How well do first-principles methods describe Zr6FeTe2 (P-62m)?

### Lattice constant a
| source | value | notes |
|---|---|---|
| r²SCAN | 7.81 Å | calculated |
| LDA | 7.68 Å | calculated |
| PBEsol | 7.726 Å | calculated |
| PBE | 7.834 Å | calculated |
| lab | 7.752 Å | single crystal, single-crystal diffraction |
| lab | 7.757 Å | powder XRD |

### Lattice constant c
| source | value | notes |
|---|---|---|
| PBE | 3.599 Å | calculated |
| LDA | 3.531 Å | calculated |
| r²SCAN | 3.605 Å | calculated |
| PBEsol | 3.552 Å | calculated |
| lab | 3.625 Å | powder XRD |